First-principles data

1. Sc2Ag2Al [Cmmm], (110) surface, 12.6 Å film: r²SCAN theoretical bandgap 0.00 eV
2. TaFe2Sn [Fm-3m], Sb substituting for Sn, 1 in 8: MS0 (remark: not the ground state) average DOS within approximately ±0.4 eV of the Fermi level 0.863 states/eV per atom, spin polarisation near the Fermi level -5.01 %, total spin magnetic moment of the cell 14 μ_B, maximum local spin moment 1.099 μ_B
3. Cd4MgS3Se2 [P1, No. 1], neutral Se antisite on the S site (next to 1 Cd and 3 Mg), 30-atom cell: HSE06 theoretical max. energy gap near EF 1.849 eV, theoretical highest occupied to lowest unoccupied eigenvalue gap 1.849 eV
4. trigonal lithium hexafluorozirconate: r²SCAN mean atomic volume 10.9 Å3/atom; vs observed: volume 11.12 Å³/atom (diffraction)
5. Cd4ZnS5, (010) film, about 10 Å thick ({110} on the underlying cubic axes): HSE06 theoretical minimum direct energy gap 2.721 eV
6. IrNb [Pmma, No. 51], Ti substitutional on Ir (site 1 of 2), 1 in 12: r2SCAN+D3(BJ)-ATM+SOC (remark: doubtful: it includes the strain energy of another functional's geometry) substitution energy E_sub 1.23 eV
7. PtMg4Si2 [R-3m, No. 166], Al substitutional on Pt, 1 in 4: PBEsol average DOS within approximately ±0.4 eV of the Fermi level 0.292 states/eV per atom
8. (1 1 0)-oriented Cu3SrGe2 surface [C2/m, No. 12], 3.9 Å film: PET-OMAD-S (machine-learned potential) specific surface energy 1.13 J m⁻²
9. (11-20)-oriented SnTaSe2 surface [P-6m2, No. 187], 5.1 Å film: r2SCAN+SOC specific surface energy 0.86 J m⁻²
10. Cu2NiSi [I-4m2, No. 119], neutral Cu antisite on the Ni site, 32-atom cell, from the pure elements: r²SCAN E_form 0.52 eV
11. (0 0 1)-oriented NiInO3 surface [Pnma, No. 62], 5.1 Å film: HSE06 electron affinity 5.68 eV
12. GeCu2O4 [C2/c], F substituting for O, 1 in 16: SevenNet-0+D3(BJ) (machine-learned potential) substitution energy E_sub -0.86 eV
13. c-boron nitride, Sn substitutional on B, 1 in 27: PBEsol substitution energy E_sub 12.72 eV
14. Ti2FeLiO6 [R3, No. 146], neutral vacancy on the O sublattice (site 1 of 2), 40-atom cell: r²SCAN (remark: not the ground state) mean radial shift ⟨Δr⟩ of the defect's first neighbours (negative if inward) 0.191 Å, greatest distance moved by any host atom 0.384 Å
15. IrLi2Br2Cl4 [P-1, No. 2]: r2SCAN+D3(BJ) enthalpy of formation -1.26 eV atom⁻¹
16. Sn2Ge2SSe7 [P3m1, No. 156], neutral S antisite on the Se site (site 4 of 7), 36-atom cell, from the pure elements: SCAN (remark: doubtful: it includes the strain energy of another functional's geometry) E_form -0.25 eV